With DFT (PBEsol), we obtain for Fe6PtNi (space group P4/mmm) (-1.5% uniaxial strain along [110]) a volume of 12 Å³ per atom.

With optB88-vdW, we obtain for LiYTe2 (space group R3m) a volume of 37 Å³ per atom.

Calculations on TaNb2CN2 (space group C2/m, No. 12) (under 8 GPa pressure) with SevenNet-l3i5 (machine-learned potential) yield a volume of 11 Å³ per atom.

Calculations on TiSiC2 (space group P3m1, No. 156) (under uniaxial strain of -0.5% in the [0001] direction) with DFT (PBE) yield a volume of 12 Å³ per atom.

Calculations on trigonal Se (space group P3221, No. 154) (under biaxial strain of -2% in the (0001) plane) with DFT-LDA yield a volume of 22 Å³ per atom. Measurements on unstrained Se (P3121) find a volume of 26.10 Å³/atom (diffraction).

With DFT-LDA, we obtain for NbMoS3Se (space group P3m1, No. 156) (under 6 GPa pressure) a volume of 17 Å³ per atom.

Calculations on ordered InAs0.5Sb0.5 (space group P3m1, No. 156) with PBE+D4 yield a volume of 32 Å³ per atom.

With DFT (PBE), we obtain for YHf2Zr (space group Pmm2, No. 25) a volume of 25 Å³ per atom.

Calculations on Zr3N4 (space group Fd-3m, No. 227) with WC yield a volume of 13 Å³ per atom. Experiment gives Zr3N4 (I-43d) a volume of 10.94 Å³/atom (diffraction).

With DFT (PBEsol), we obtain for wurtzite MgTe (space group P63mc) (-2.4% biaxial strain in the (0001) plane) a volume of 33 Å³ per atom. In experiments on unstrained MgTe (P63mc), the volume is 32.42 Å³/atom (diffraction).

With PBE+U, we obtain for ReMoO6 (space group P4/mmm, No. 123) (under 2.5 GPa pressure) a volume of 14 Å³ per atom.

With PET-OMat-S (machine-learned potential), we obtain for 10H-ZnS (under biaxial strain of +1.5% in the (10-10) plane) a volume of 21 Å³ per atom. Measurements on unstrained ZnS (10-layer polytype, P63mc) find a volume of 19.76 Å³/atom (diffraction).

Calculations on HfZr2Ti3N6 (space group P3m1, No. 156) (under biaxial strain of +1% in the (11-20) plane) with DFT (PBE) yield a volume of 11 Å³ per atom.

Calculations on AuScTe2 (space group P-6m2) (at 2 GPa) with SevenNet-l3i5 (machine-learned potential) yield a volume of 33 Å³ per atom.

Calculations on YInAlN3 (space group I4mm) with PET-OMAD-S (machine-learned potential) yield a volume of 12 Å³ per atom.

Calculations on Tb4Co3Ga16 (space group P4/mmm, No. 123) with DFT (PBE) yield a volume of 18 Å³ per atom.